Computed values

- Hf₈C₅N₃ (R3̄m, #166), neutral Hf vacancy (VHf) (next to 4 C and 2 N), simulation box of 32 atoms: r2SCAN meta-GGA average nearest-neighbor outward relaxation at the defect site 0.097 Å, maximum host-atom displacement 0.131 Å
- Mg₂SnGeN₄ (Pmn2₁, #31), In dopant on a Sn site (InSn), on 1 of 4 sublattice sites: DFT (PBEsol) net spin magnetic moment per cell 0.971 Bohr magnetons, maximum local spin moment 0.136 Bohr magnetons
- RuCo₂CuAl₄ intermetallic (C2/m, #12), Ni dopant on a Co site (NiCo), on 1 of 8 sublattice sites: r2SCAN meta-GGA density of states within about 0.4 eV of the Fermi energy 0.364 states/eV per atom
- Ni5Al (Pmmn), (001) surface, 9.9 Å film: HSEsol (remark: doubtful) workfunction 4.08 eV
- Pd₅Au₂Cu intermetallic (Pbam, #55), Li dopant on a Pd site (LiPd) (site 3 of 3), on 1 of 20 sublattice sites: HSE06 hybrid DFT substitution energy -1.13 eV
- Ni₃Te₂Se₄ (010) surface (C2/m, #12), 3.7 Å slab: HSE06 hybrid DFT workfunction 5.02 eV
- Li₈TeSe₃O₁₆ (P2, #3), neutral Li vacancy (VLi) (site 5 of 5), simulation box of 28 atoms: r2SCAN meta-GGA net spin magnetic moment per cell 1.002 Bohr magnetons
- WAg intermetallic (Cmme, #67), (010)-oriented surface, 8.9 Å slab: DFT (PBEsol) workfunction 4.76 eV
- HgAl2Te4 (I-4): CAM-B3LYP calculated largest energy gap near the Fermi level 4.570 eV, calculated highest occupied to lowest unoccupied eigenvalue gap 4.570 eV
- ZrTi2Pt3Si3 (P3m1): SevenNet-0 (machine-learned potential) wavenumber of the lowest-lying optical phonon at the Brillouin zone centre (negative if imaginary) 37.38 1/cm
- manganese gallium germanide MnGaGe (I4/mmm, #139): DFT (PBEsol) magnetic moment per atom 0.55 μ_B/atom; vs experiment: MnGaGe (P4/nmm): saturation moment per atom = 0.5533 μB (4.2 K, saturation magnetization)
- Ir5InAl4 (P4/mmm): PET-MAD-S 1.6 (machine-learned potential) C44 113.0 GPa, Poisson's ratio from the Hill-averaged bulk and shear moduli 0.277, longitudinal wave speed c_L in a polycrystal 4.905 km s⁻¹, S-wave velocity of the polycrystalline material 2.724 km s⁻¹, Debye temperature Θ_D from the average sound velocity 373.4 K